{"formula": "monoclinic TiWSSe3", "sg": "C2/m", "case": "at 1 GPa", "xc": "rev-vdW-DF2", "calculated bandgap energy [eV]": 0.0}
{"formula": "monoclinic Sb2S3", "sg": "P2_1/m", "experimental value": "Sb2S3 (Pnma): band gap = 1.78 eV (298 K, direct)", "xc": "SOGGA", "calculated bandgap energy [eV]": 1.0}
{"formula": "monoclinic V2WTaC4", "sg": "C2/m", "xc": "DFT (PBEsol)", "formation energy per atom [eV atom⁻¹]": -0.4}
{"formula": "Pb2SnS3", "sg": "Amm2", "xc": "r2SCAN+rVV10", "remark": "doubtful", "hole effective mass mh* harmonically averaged over directions [mₑ]": 0.265}
{"formula": "Fe8GaC4", "sg": "I4/m", "case": "on the lattice of Fe8GaN4", "xc": "DFT (PBEsol)", "average DOS within approximately ±0.4 eV of the Fermi level [states/eV per atom]": 0.968, "near-EF spin polarization [%]": -48.67, "maximum local spin moment [μB]": 1.331}
{"formula": "monoclinic SnZrMo2S8", "sg": "P2/m", "xc": "r2SCAN+rVV10", "average distance from the Mo site to its 6 nearest neighbors [Å]": 2.457}
{"formula": "orthorhombic CuLa2O4", "sg": "Cmce", "experimental value": "volume = 13.58 Å³/atom (diffraction)", "xc": "SevenNet-l3i5 (machine-learned potential)", "average volume per atom [Å^3/atom]": 14}
{"formula": "trigonal Ga3InB4Se8", "sg": "P3m1", "xc": "HSE06+D3", "ρ_calc [g/cm³]": 5.000, "mean distance to the closest neighbouring atom [Å]": 2.212, "unit-cell edge length a [Å]": 3.481, "lattice constant c [Å]": 31.61, "average distance from the B site to its 4 nearest neighbors [Å]": 2.174}
{"formula": "monoclinic Ni8Pt2Co", "sg": "C2/m", "xc": "SevenNet-0 (machine-learned potential)", "remark": "without LO-TO splitting", "highest-frequency Γ mode without LO–TO splitting [cm^-1]": 265}
{"formula": "tetragonal NiCo4RhCu2", "sg": "P4/mmm", "xc": "DFT (PBEsol)", "lowest ω_opt(Γ) (< 0 if imaginary) [cm^-1]": 125.1}
{"formula": "tetragonal PbGa2Fe5", "sg": "I4/mmm", "xc": "r2SCAN meta-GGA", "average DOS within approximately ±0.2 eV of the Fermi level [states/eV per atom]": 0.621, "near-EF spin polarization [%]": -51.36, "maximum local spin moment [μB]": 2.834}
{"formula": "tetragonal Al2Te3", "sg": "I4_1md", "xc": "DFT (PBEsol)", "C13 [GPa]": 6.15, "C33 [GPa]": 27.79, "C44 [GPa]": 13.13, "isotropic Poisson ratio (VRH)": 0.263, "longitudinal wave velocity of the polycrystalline aggregate [km s⁻¹]": 2.780, "polycrystalline transverse sound velocity [km s⁻¹]": 1.577}
{"formula": "trigonal Sn2Zn4SeTe5", "sg": "P3m1", "xc": "DFT (PBEsol)", "formation energy per atom [eV atom⁻¹]": -0.2}
{"formula": "monoclinic ZnSr2N2O8", "sg": "C2/m", "xc": "HSE06 hybrid DFT", "average distance from the Zn site to its 4 nearest neighbors [Å]": 1.998}
{"formula": "hexagonal W2Ta", "sg": "P6_3/mmc", "xc": "r2SCAN meta-GGA", "ρ_calc [g/cm³]": 17.54, "mean distance to the closest neighbouring atom [Å]": 2.742, "unit-cell edge length a [Å]": 5.278, "lattice constant c [Å]": 8.612, "average distance from the Ta site to its 16 nearest neighbors [Å]": 3.125}
{"formula": "monoclinic BiBaO3", "sg": "C2/m", "xc": "r2SCAN meta-GGA", "formation energy per atom [eV atom⁻¹]": -2.0}
{"formula": "hexagonal Al4Ti5", "sg": "P6_3/mcm", "case": "same cell size and shape as Zr5Al4", "xc": "HSEsol", "remark": "doubtful", "magnetic moment [Bohr magnetons per atom]": 0.4}
{"formula": "Al7Sb5As2", "sg": "R3m", "case": "+2% biaxial strain in the (0001) plane, other dimensions held", "xc": "DFT (PBEsol)", "hole effective mass mh* harmonically averaged over directions [mₑ]": 0.190, "strain energy [meV per atom]": 8.953, "mean biaxial stress (tension positive) [GPa]": 2.547}
{"formula": "tetragonal Cu2ScLuO2Se2", "sg": "P4mm", "case": "-3% axial strain in the [110] direction", "xc": "r2SCAN meta-GGA", "average volume per atom [Å^3/atom]": 15}
{"formula": "AgYS2O8", "sg": "C2/m", "xc": "HSE06 hybrid DFT", "calculated minimum vertical band gap [eV]": 5.717, "median energy of optical transitions [eV]": 13.45}
{"formula": "monoclinic BiNa5O5", "sg": "C2/m", "xc": "MACE-MPA-0 (machine-learned potential)", "formation energy per atom [eV atom⁻¹]": -1.5}
{"formula": "orthorhombic Bi2TeO6", "sg": "Aea2", "xc": "r2SCAN meta-GGA", "average volume per atom [Å^3/atom]": 13}
{"formula": "rhombohedral Mo4TeS7", "sg": "R3m", "xc": "r2SCAN0", "calculated minimum vertical band gap [eV]": 2.770}
{"formula": "monoclinic CuSnPbSe3", "sg": "P2_1/m", "xc": "HSE06 hybrid DFT", "remark": "doubtful: it includes the strain energy of another functional's geometry", "formation energy per atom [eV atom⁻¹]": -0.4}